DFT results

| compound | space group | system | theory | computed band gap Eg [eV] | observed |
|---|---|---|---|---|---|
| Na4Ba3N | P63/m, No. 176 | - | HSE06 hybrid DFT | 0.0 | - |
| cubic CsCdCl3 | Pm-3m, No. 221 | - | HSE06 hybrid DFT | 3.1 | CsCdCl3 (P63/mmc): optical gap 4.75 eV (optical absorption) |
| monoclinic NaNiO2 | - | - | HSE06 hybrid DFT | 2.1 | - |
| Al3BP4 | P63mc | - | HSE06 hybrid DFT | 1.7 | - |
| K3TlAc4Se8 | C2/m, No. 12 | - | r²SCAN+rVV10 | 2.5 | - |
| KCu3O4 | P4/mmm, No. 123 | - | HSE06 hybrid DFT | 2.2 | - |
| CsPbBiBr6 | P21, No. 4 | - | HSE06 hybrid DFT | 3.8 | - |
| Ta2W | Fd-3m, No. 227 | - | DFT (PBE) | 0.0 | - |
| Tl3Co4F13 | I4/mmm, No. 139 | - | r2SCAN meta-GGA | 0.1 | - |
| BaCu2F6 | I422, No. 97 | - | HSE06 hybrid DFT | 4.5 | - |
| Sr3CoO5 | P63, No. 173 | - | r2SCAN meta-GGA | 0.8 | - |
| AgTlPo | Pnma | - | HSE06 hybrid DFT | 0.5 | - |
| Y2Fe9S8 | C2/m, No. 12 | - | r2SCAN meta-GGA | 0.0 | - |
| TlAgCdSe2 | I-4m2, No. 119 | - | r²SCAN+rVV10 | 1.1 | - |
| Ac3NS3 | R3c, No. 161 | - | HSE06 hybrid DFT | 3.3 | - |
| ZnSn2Cl6 | C2, No. 5 | - | HSE06 hybrid DFT | 3.9 | - |
| ZrOS | P3m1 | - | HSE06 hybrid DFT | 2.6 | - |
| CoSnF4 | C2/c, No. 15 | - | r²SCAN+U | 3.4 | - |
| CsTlCl2 | Fm-3m | - | HSE06 hybrid DFT | 4.9 | - |
| La2Pd7Au3 | R3m, No. 160 | no spin | r²SCAN+rVV10 | 0.0 | - |
| Cs2PtTe | P-3m1, No. 164 | - | r²SCAN+rVV10 | 0.2 | - |
| V6AlGe | Pm-3 | - | r2SCAN meta-GGA | 0.0 | - |
| ScUO3 | Imma, No. 74 | - | r2SCAN meta-GGA | 0.6 | - |
| CaLaNiO4 | I4mm, No. 107 | - | r²SCAN+rVV10 | 0.0 | - |
| Sr2Ga3Si | P-6m2, No. 187 | - | r2SCAN meta-GGA | 0.0 | - |
| PbLuAuSe3 | Cmcm, No. 63 | - | HSE06 hybrid DFT | 1.4 | - |
| ScCl3 | R-3 | - | HSE06 hybrid DFT | 5.2 | - |
| Co4AsP3 | Pm, No. 6 | - | r2SCAN meta-GGA | 0.0 | - |
| NO2 | Cm, No. 8 | - | r²SCAN+D4 | 2.2 | - |
| Ba6V2W2O17 | R-3m, No. 166 | - | r2SCAN meta-GGA | 3.8 | - |
| CsBaBr3 | Pnma, No. 62 | - | r²SCAN+rVV10 | 5.2 | - |
| high quartz (SiO2) | - | - | HSE06 hybrid DFT | 7.5 | SiO2 (amorphous, fused silica): band gap 9.0 eV (298 K) |